DFT results

crystal & symmetry & system & theory & remark & result & measured \\
\hline
MnCs$_{2}$H$_{6}$ & Fm$\bar{3}$m, no. 225 & - & DFT (PBE) & - & frequency of the highest optical mode at Γ in the computed cell 1654 cm⁻¹; max. atomic spin moment m$_{s}$ 3.525 μB; ν$_{H}$ 0.287; v$_{L}$ (polycrystal) 2.566 km s⁻¹; transverse elastic wave velocity in the polycrystal 1.402 km s⁻¹; θ$_{D}$^el 168.2 K & - \\
PtSn4 & Ccce & (001) surface, 12.7 Å film & DFT-LDA & - & mean density of states in a window of roughly ±0.2 eV centred on E$_{F}$ 0.463 states/eV per atom & - \\
CuAuPtRu & Pmm2, no. 25 & - & PET-OMat-S (machine-learned potential) & - & volume per atom 14.9 Å^3/atom & - \\
Cd$_{2}$SSe(110) & P4/mmm, no. 123 & 11.0 Å thick & revPBE & doubtful: it includes the strain energy of another functional's geometry & E$_{surf}$ 0.04 J m-2 & - \\
Sn2GeSe6 & C2/m & sheet, 2 layers & r2SCAN+D3(BJ) & - & electron affinity χ 5.52 eV & - \\
Mo$_{2}$NbS$_{6}$ & Cm, no. 8 & - & PBE+D3(BJ) & - & volume per atom 17.3 Å^3/atom & - \\
face-centered cubic ruthenium & - & - & DFT (PBE) & - & mean density of states in a window of roughly ±0.4 eV centred on E$_{F}$ 1.069 states/eV per atom; direction-averaged Drude plasma frequency 10.69 eV; ρ × λ (directional average) 3.471 10⁻¹⁶ Ω m² & Ru (P63/mmc): product of resistivity and mean free path 5.06 10⁻¹⁶ Ω m² (film, by Fuchs' model, Fuchs-Sondheimer fit of resistivity against thickness) \\
SiO2 & P1 & neutral O interstitial, 24-atom cell & DFT (PBE) & - & calculated widest DOS gap near the Fermi level E$_{F}$ 4.601 eV; calculated HOMO-LUMO gap 4.601 eV & undoped SiO2 (phase not stated): band gap 9.0 eV (indirect) \\
ZrSSe & P6$_{3}$mc, no. 186 & ultrathin sheet, 4-layer & PBE+D3(BJ) & - & average distance from each atom to its closest neighbor 2.613 Å; geometric thickness (center to center of the outermost atoms) 21.83 Å; average interlayer distance d 6.190 Å & - \\
calcite-type aluminum orthoborate & - & $\mathrm{Ge_{B}}$ defect, 1 in every 8 substituted & AM05 & - & total magnetic moment per cell 1 μB; max. atomic spin moment m$_{s}$ 0.139 μB & - \\
ZrHf$_{3}$La$_{4}$O$_{14}$ & R$\bar{3}$m, no. 166 & - & revPBE & doubtful & m$_{e}$* 2.83 m_e & - \\
SnGeO$_{4}$(100) & P$\bar{4}$2$_{1}$m, no. 113 & 9.2 Å thick & DFT (PBE) & - & calculated smallest valence-to-conduction band gap at the same k-point 1.682 eV & - \\
Ga$_{2}$Al$_{3}$P$_{5}$ & I$\bar{4}$m2, no. 119 & - & DFT (PBE) & - & ρ$_{calc}$ 2.983 g/cm^3; average distance from each atom to its closest neighbor 2.383 Å; a 3.897 Å; lattice constant c 27.51 Å; average distance from Al to its 4 nearest neighbors 2.383 Å & - \\
Ti$_{4}$ZrHf$_{2}$N$_{7}$ & I4mm, no. 107 & - & DFT (PBE) & - & mean density of states in a window of roughly ±0.4 eV centred on E$_{F}$ 0.378 states/eV per atom & - \\
LiC(100) & Immm, no. 71 & 10.9 Å thick & optB88-vdW & doubtful: it includes the strain energy of another functional's geometry & E$_{surf}$ 0.75 J m-2 & - \\
Pt$_{2}$GeSi(100) & Pmn2$_{1}$, no. 31 & 5.5 Å thick & DFT (PBEsol) & - & mean density of states in a window of roughly ±0.2 eV centred on E$_{F}$ 0.436 states/eV per atom & - \\
AlGa$_{2}$As$_{3}$ & Imm2, no. 44 & $\mathrm{Bi_{As}}$ defect (next to 1 Al and 3 Ga), biaxial ε$_{∥}$ = +0.75% on (001), doping level 1/15 & HSE06@PBE & - & calculated widest DOS gap near the Fermi level E$_{F}$ 1.452 eV; calculated HOMO-LUMO gap 1.452 eV & - \\
PtPdTe$_{2}$ & R3m, no. 160 & $\mathrm{Bi_{Te}}$ defect (next to 3 Pd), 1 in every 14 substituted & optB88-vdW & doubtful: it includes the strain energy of another functional's geometry & energy of substitution 0.27 eV & - \\
Pb$_{6}$S$_{5}$Se & P$\bar{3}$m1, no. 164 & - & DFT (PBEsol) & doubtful: the gap is so narrow that the bands may be inverted & hole conductivity effective mass (directional harmonic mean) 0.096 m_e & - \\
Ag$_{2}$Li & - & (001) surface slab, ~14 Å thick ({0001} of the parent hexagonal lattice), outermost Ag replaced by Au & PBE+D3(BJ) & - & work function Φ 4.03 eV & - \\
ZrLa$_{4}$Si$_{2}$O$_{12}$ & R$\bar{3}$, no. 148 & - & MACE-MPA-0 (machine-learned potential) & - & shear modulus (VRH average) 64.28 GPa; E$_{VRH}$ 170.8 GPa; C$_{11}$ 296.9 GPa; C$_{12}$ 133.0 GPa; C$_{13}$ 105.2 GPa; C$_{33}$ 233.5 GPa & - \\
theta-Al2Cu & I4/mcm & Pd substituting for Cu, 1 in 8 & rVV10 & doubtful: it includes the strain energy of another functional's geometry & energy of substitution -1.01 eV & - \\
TaSiC$_{2}$ & P3m1, no. 156 & $\mathrm{In_{Si}}$ defect (site 2 of 3), 1 in every 12 substituted & PET-MAD-S 1.6 (machine-learned potential) & - & energy of substitution 2.53 eV & - \\
wurtzite beryllium telluride(11$\bar{2}$0) & - & 8.0 Å thick & DFT (PBE) & - & E$_{surf}$ 0.37 J m-2 & - \\
Pt$_{4}$Ti$_{4}$SiGe$_{3}$ & P$\bar{4}$3m, no. 215 & - & DFT (PBEsol) & - & Δn (n$_{e}$ − n$_{o}$) 0.000 & - \\
Ga2Al2P3As & Amm2 & neutral As vacancy, 32-atom cell & DFT (PBE) & doubtful & total magnetic moment per cell 0.201 μB; max. atomic spin moment m$_{s}$ 0.022 μB & - \\
Ti$_{2}$CsCP & P4mm, no. 99 & - & DFT (PBEsol) & doubtful & C$_{11}$ 123.0 GPa; C$_{12}$ 63.30 GPa; C$_{13}$ 16.22 GPa; C$_{33}$ 62.50 GPa; C$_{44}$ -0.93 GPa & - \\
Mg4GeSiO8 & P3m1 & neutral O vacancy (site 3 of 4), 28-atom cell, from the pure elements & MACE-MPA-0 (machine-learned potential) & - & E$_{form}$ 6.67 eV & - \\
Ba5Al9 & R-3m & - & PET-MAD-S 1.6 (machine-learned potential) & - & volume per atom 27.8 Å^3/atom & - \\
rhombohedral barium titanate & - & - & WC & - & volume per atom 12.8 Å^3/atom & volume 12.84 Å³/atom (diffraction) \\
BiSbSeTe$_{2}$ & C2/m, no. 12 & ultrathin sheet, 2-layer & HSE06@PBE & - & calculated band gap 0.66 eV & - \\
chalcopyrite silver indium sulfide & I$\bar{4}$2d, no. 122 & $\mathrm{Zn_{Ag}}$ defect, 1 in every 8 substituted & DFT (PBEsol) & - & energy of substitution -0.27 eV & - \\